DFT results

Pt (Fm-3m), at 10 GPa by PET-OMAD-S (machine-learned potential) → bulk elastic modulus 316 GPa; vs experiment: Pt (Fm-3m) at ambient pressure: bulk modulus = 278.3 GPa (300 K)
NiAs-type PtBi by GGA-PBEsol (remark: without LO-TO splitting) → highest optical phonon frequency at Γ 172 cm⁻¹
WRuN (R3m) by GGA-PBEsol → formation energy from the elements 0.0 eV/atom
K₂PtBr₄ (P4/mmm), -1% biaxial strain in the (001) plane by GGA-PBEsol (remark: without LO-TO splitting) → highest optical phonon frequency at Γ 237 cm⁻¹; vs experiment: unstrained K2PtBr4 (P4/mmm): highest zone-centre phonon = 232 cm⁻¹ (powder, far-infrared transmission)
Y₂ScAlN₄ (R3̄m) by PET-OMat-S (machine-learned potential) → shear modulus (VRH average) 97.61 GPa, Young's modulus (Voigt–Reuss–Hill average) 246.3 GPa, C11 309.5 GPa, C12 121.3 GPa, C13 80.93 GPa, C33 366.4 GPa
TiMo₂ (I4/mmm) by PET-OMat-S (machine-learned potential) → shear modulus (VRH average) 59.71 GPa, Young's modulus (Voigt–Reuss–Hill average) 162.1 GPa, C11 311.6 GPa, C12 132.7 GPa, C13 135.7 GPa, C33 274.5 GPa
perovskite Ti₃AlC by DFT-LDA → V/N 14 Å³ per atom
RuAgRh₂ (P3m1) by SevenNet-0 (machine-learned potential) → C44 34.37 GPa, Poisson's ratio from the Hill-averaged bulk and shear moduli 0.406, speed of sound (longitudinal, polycrystalline) 4.894 km s⁻¹, S-wave velocity of the polycrystalline material 1.949 km s⁻¹, Debye temperature (elastic) 266.2 K
KF (Fm-3m), +1% biaxial strain in the (001) plane by PBEsol+D3 → V/N 19 Å³ per atom; vs experiment: unstrained KF (Fm-3m): volume = 19.11 Å³/atom (diffraction)
AuIn₂ (Fm3̄m) by GGA-PBEsol → DOS near E_F (about ±0.2 eV) 0.349 states/eV per atom, Fermi velocity averaged over the Fermi surface 11.30 10⁵ m/s, Drude plasma energy ħω_p averaged over directions 7.369 eV, ρ × λ (directional average) 11.24 10⁻¹⁶ Ω m²
cubic BAs (F-43m), +1.5% biaxial strain in the (001) plane by PET-OMat-S+D3(BJ) (machine-learned potential) → strain energy 5.268 meV atom⁻¹, mean biaxial stress (tension positive) 4.139 GPa
matlockite-type BaFCl (P4/nmm) by GGA-PBEsol → bulk elastic modulus 48 GPa; vs experiment: bulk modulus = 44 GPa (single crystal, 298 K, ultrasonic pulse echo and Brillouin scattering)